First-principles data

Compound & Symmetry & Theory & Result & observed \\
\hline
tetragonal gadolinium vanadate & No. 141 & DFT (PBE) & computed direct band gap 2.96 eV & - \\
tetragonal ScSr2O3I & No. 129 & hybrid DFT (HSE06) & computed direct band gap 4.98 eV & - \\
orthorhombic dicalcium stannide & No. 62 & DFT (r2SCAN) & computed direct band gap 0.31 eV & band gap 0.9 eV (298 K, from conductivity slope or optical absorption edge, not stated which) \\
NaCuFe2S4 & P1 & DFT (r2SCAN) & computed direct band gap 1.08 eV & - \\
monoclinic CdLiKS2 & No. 10 & r²SCAN+rVV10 & computed direct band gap 2.53 eV & - \\
rhombohedral Ba2AsF & No. 166 & hybrid DFT (HSE06) & computed direct band gap 1.77 eV & - \\
monoclinic LuK2RbBr6 & No. 4 & r²SCAN+rVV10 & computed direct band gap 5.27 eV & - \\
orthorhombic MnK2S2 & No. 72 & hybrid DFT (HSE06) & computed direct band gap 3.63 eV; theoretical density 2.40 g/cm³ & - \\
orthorhombic thallium iodide & No. 63 & r²SCANh & computed direct band gap 2.98 eV; computed band-gap energy (incl. SOC) 2.48 eV; theoretical density 6.83 g/cm³; energy relative to competing phases -174 meV atom⁻¹ & band gap 2.87 eV (single crystal, 2 K, polarised reflectance), band gap 2.79 eV, density 7.1 g/cm³ (298 K) \\
Li3SbO4 & P2/c & hybrid DFT (HSE06) & computed direct band gap 5.25 eV & - \\
hexagonal PaCsS3 & No. 194 & hybrid DFT (HSE06) & computed direct band gap 2.10 eV; computed band-gap energy (incl. SOC) 1.99 eV & - \\
tetragonal Sn2Pd2NbSc & No. 122 & hybrid DFT (HSE06) & computed direct band gap 0.89 eV & - \\